Calculations on monoclinic PtSe4Sn (P2/m) with PBE (remark: doubtful: it includes the strain energy of another functional's geometry) yield a ΔH_f of -0.4 eV atom⁻¹.

Calculations on monoclinic GeN8Si2Sn3 (Pm) (biaxially strained by +1% in the (100) plane) with PBE yield a d_max from Sn to its first coordination shell of 2.141 Å and an out-of-plane strain normal to (100) of -0.912 %.

Calculations on MgZnO2 (P-4m2) (+2% biaxial strain in the (001) plane) with PBE yield a cell volume per atom of 12 Å³ per atom.

With PBE, we obtain for rhombohedral AlGa2InO6 (R3) (biaxially strained by +0.5% in the (0001) plane) an out-of-plane strain normal to (0001) of -0.347 %.

Calculations on trigonal ordered Al0.5Ga0.5N (P3m1) (-0.5% uniaxial strain parallel to [1-100]) with PBE yield a static ε_r of 10.

Calculations on monoclinic Fe5Ni3 (C2) (under uniaxial strain of -4.5% in the [010] direction, other dimensions fixed) with PBEsol (remark: doubtful) yield a total energy per atom referenced to zero strain of 23.02 meV/atom.

With non-SCC DFTB (tight binding), we obtain for alpha-cristobalite silicon dioxide (+2% uniaxial strain parallel to [110]) a cell volume per atom of 14 Å³ per atom. As measured, unstrained SiO2 (P41212) has a volume of 14.35 Å³/atom (diffraction).

Calculations on monoclinic CdPbS4Sn2 (C2/m) with PBEsol (remark: doubtful: the gap is so narrow that the bands may be inverted) yield a hole eff. mass (directional harmonic avg.) of 0.214 m₀.

With PBEsol, we obtain for Ti2NbN3 (Immm) a cell volume per atom of 10 Å³ per atom.

With MACE-MPA-0+D3(BJ) (machine-learned potential), we obtain for orthorhombic Al2O5Si (Pnnm) (+1.5% uniaxial strain parallel to [001]) a cell volume per atom of 11 Å³ per atom. In experiments on unstrained Al2O5Si (Pnnm), the volume is 10.69 Å³/atom (diffraction).

With PBEsol, we obtain for tetragonal Co3Fe4Ni (P4/mmm) (shear strain of +2.25% between the [100] and [001] directions) a total magnetic moment per atom of 2.1 μB per atom.

With LDA, we obtain for orthorhombic Ge2Si2TaTi (F222) (-2.25% uniaxial strain parallel to [100]) an average DOS within approximately ±0.2 eV of the Fermi level of 0.285 states/eV per atom.